Simulation summary

When the (001) surface of HfO2 (Pbca) (10.1 Å film) is calculated with optB88-vdW, the ionization energy is 7.60 eV.
We ran PET-OMat-S (machine-learned potential) on Co₂PdNiGe₄ (Pm, monoclinic) and found that its shear modulus (Hill average) is 53.79 GPa, its Young's modulus (Hill average) is 143.1 GPa and its Poisson's ratio (Hill average) is 0.330.
We ran PBEsol on the Ni₂In₃ (0001) surface (P3̄m1, trigonal) (10.6 Å thick) and found that its surface energy is 1.20 J/m2.
When a bromine dopant on a tellurium site (BrTe) in a sheet of MoSTe (1 out of 12) is calculated with HSE06 (remark: doubtful), the ionization energy is 5.04 eV.
We ran rev-vdW-DF2 on a 2D sheet of SnPtS₂Se₂ (C2/m, monoclinic) (2-layer-thick film) and found that its electron affinity is 4.95 eV.
When TiNbAlC (P-3m1) is calculated with PBEsol, the volume is 14.0 Å³/atom.
When N substituting for O (next to 4 Mg and 2 Zn) in Mg3ZnO4 (Pm-3m) (3.12% N) is calculated with LDA (remark: doubtful: the moment doesn't fit the electron count, so bands are partly filled on this k-mesh), the net spin moment of the cell is 0.629 μB and the largest spin moment on one atom is 0.264 μB.
We ran PET-MAD-S 1.6 (machine-learned potential) on TaWGe₂Si₂ (Amm2, orthorhombic) and found that its volume is 14.7 Å³/atom.
We ran Tersoff (force field) on the (101̄0) face of low quartz (SiO₂) (7.2 Å thick) and found that its surface energy is 2.53 J/m2. When it is measured, the surface energy is 1.03 J/m² (quartz, single crystal, (10-10) face, fracture surface energy).
We ran PBE on the ordered In₀.₄Ga₀.₆P (100) surface (Imm2, orthorhombic) (6.0 Å thick) and found that its ionization energy is 5.36 eV.
When the (11-20) surface of FeCoSi4 (R-3m) (7.6 Å film) is calculated with PBE (remark: doubtful), the work function is 4.81 eV.
When HfZrNbGeO₈ (P222, orthorhombic) is calculated with LDA (remark: doubtful: it includes the strain energy of another functional's geometry), the energy of mixing from HfZrNb2O8 and HfZrGe2O8 in the P422 structure is -40.21 meV/atom.
We ran PBEsol on a tantalum dopant on a niobium site (TaNb) in NbSi₂ (P3₁12, trigonal) (1 out of 9) and found that its density of states within about 0.4 eV of the Fermi level is 0.325 states/eV per atom.
We ran PW91 on the ordered Cd₀.₅Hg₀.₅S (100) surface (Pmn2₁, orthorhombic) (8.5 Å thick) and found that its calculated band gap is 1.39 eV.
When the ThRu₂Ge₂ (100) surface (I4/mmm, tetragonal) (8.5 Å thick) is calculated with r2SCAN+D3(BJ)+SOC, the density of states within about 0.2 eV of the Fermi level is 0.629 states/eV per atom.
When a (110) surface slab of CuCl (thickness ≈ 9 Å, F substituted for the outermost Cl) is calculated with HSE06, the electron affinity is 3.86 eV.
We ran r²SCAN on fcc Ir (Fm-3m) and found that its density of states within about 0.4 eV of the Fermi level is 0.830 states/eV per atom.
When ordered Hf₀.₂Ti₀.₈N (C2/m, monoclinic) is calculated with PBE, the density of states within about 0.4 eV of the Fermi level is 0.395 states/eV per atom.
When a 2D sheet of Bi₂InSbS₂Te₄ is calculated with LDA (remark: doubtful), the electron affinity is 4.50 eV.
When the (110) surface of PdNiAg2 (Pmmm) (4.6 Å film) is calculated with PBE, the surface energy is 1.00 J/m2.
When Se substituting for Br in a sheet of Hf2N2IBr (1 in 4) is calculated with revPBE (remark: doubtful: it includes the strain energy of another functional's geometry), the substitution energy is 1.82 eV.
We ran PBEsol on Zn4TeSe3 (P-43m) and found that its birefringence (extraordinary less ordinary index) is 0.000.
When the TeSe (110) surface (P4/mmm, tetragonal) (11.5 Å thick) is calculated with PW91 (remark: doubtful), the density of states within about 0.2 eV of the Fermi level is 0.600 states/eV per atom.
We ran PBE on the (110) surface of TiSnTe4 (Imma) (5.7 Å film) and found that its surface energy is 0.14 J/m2.
When the ilmenite-type LiNbO₃ (0001) surface (9.2 Å thick) is calculated with vdW-DF, the calculated band gap is 4.04 eV. Measurements on bulk LiNbO3 (R3c) find a band gap of 4.0 eV (approximate).
When the rutile TiO₂ (101) surface (9.9 Å thick) is calculated with PBEsol, the ionization energy is 6.75 eV. In the lab, TiO2 (P42/mnm) shows an ionisation energy of 8.2 eV ((110) face).
When the GeSe₂O₆ (010) surface (P2₁/c, monoclinic) (7.0 Å thick) is calculated with LDA, the ionization energy is 7.75 eV.
When the ordered In₀.₅Ga₀.₅N (110) surface (I4̄2d, tetragonal) (5.1 Å thick) is calculated with PBE, the electron affinity is 4.55 eV.
We ran RPBE on the monoclinic GaAlO₃ (100) surface (C2/m, monoclinic) (17.3 Å thick) and found that its electron affinity is 3.16 eV.
When a neutral boron interstitial defect (Bᵢ) in Pt₃NiAl₄ (R3, rhombohedral) (biaxial ε∥ = -0.5% in (0001) ({111} in cubic indices), 32 atoms/cell) is calculated with PBEsol, the density of states within about 0.4 eV of the Fermi level is 0.196 states/eV per atom.
We ran r²SCAN on a gold dopant on a magnesium site (AuMg) (site 1 of 2) in CaMg₃H₈ (Immm, orthorhombic) (1 out of 6) and found that its substitution energy is 2.95 eV.
When a 2D sheet of ordered Mo₀.₇₅W₀.₂₅SSe (R3m, rhombohedral) (2-layer-thick film) is calculated with vdW-DF (remark: doubtful), the electron affinity is 3.82 eV.